Formula; Symmetry; Case; Method; Remark; Result; measured
PtNi4; I4/m; (001) in-plane biaxial strain of +1.6%; v2-sregTM; -; "density of states within about 0.2 eV of the Fermi level 1.302 states/eV per atom; spin polarisation near the Fermi level -72.99 %; largest spin moment on one atom 0.711 μB"; -
C16H8N2; P-1; P = 4 GPa; PET-OMat-S+D3(BJ) (machine-learned potential); -; volume 9 Å³ per atom; C16H8N2 (P-1) at ambient pressure: volume 10.40 Å³/atom (293 K, diffraction)
NbTa2Ge2Si4; Fmm2; -; r2SCAN; -; volume 15 Å³ per atom; -
W2Ag; Fmmm; -; r2SCAN; -; calculated band gap 0.0 eV; -
Cd3Mg3SSe5; Cm; -; PBEsol; -; formation energy -0.9 eV per atom; -
NaCu4S4; P-3m1; -; AM05; -; volume 16 Å³ per atom; -
As8Te3; R-3m; -; optB88-vdW; -; density of states within about 0.4 eV of the Fermi level 0.176 states/eV per atom; -
TiWAl10; P312; +0.5% biaxial strain in the (0001) plane; HSE06; -; calculated band gap 0.0 eV; -
Pt5Co2Sn; I4/mmm; same cell size and shape as Ni5Co2Sn; MS-B86bl; -; "density of states within about 0.2 eV of the Fermi level 0.474 states/eV per atom; spin polarisation near the Fermi level -24.34 %; largest spin moment on one atom 1.664 μB"; -
CrGaB2O6; R-3; moments aligned in the same direction; AM05; -; largest spin moment on one atom 2.402 μB; -
Y2RuZnC; P4/mmm; -2% biaxial strain in the (100) plane; r2SCAN+rVV10+SOC; -; density of states within about 0.2 eV of the Fermi level 0.272 states/eV per atom; -
CrPt2Al; P4/mmm; -; r2SCAN; -; net magnetic moment 0.0 μB per atom; -
Sn2Si6C7Ge; R3m; -; GFN1-xTB (tight binding); -; density of states within about 0.4 eV of the Fermi level 0.066 states/eV per atom; -
FePb4; P4/mcc; -; PBEsol; -; bulk modulus 38 GPa; -
BeMg3Se2Te2; Pmm2; -; TASK; -; mean electron effective mass 0.51 electron masses; -
NbSn2Se4Te2; P3m1; -; r2SCAN+D3(BJ); doubtful: it includes the strain energy of another functional's geometry; formation energy -0.3 eV per atom; -